DFT results

As measured, C2H5NO2 (P31) at ambient pressure has an optical gap of 4.86 eV (UV-vis transmission). DD-r²SCANH predicts that γ-glycine (C2H5NO2) (under 1 GPa pressure) has a calculated Eg (direct) of 9.483 eV.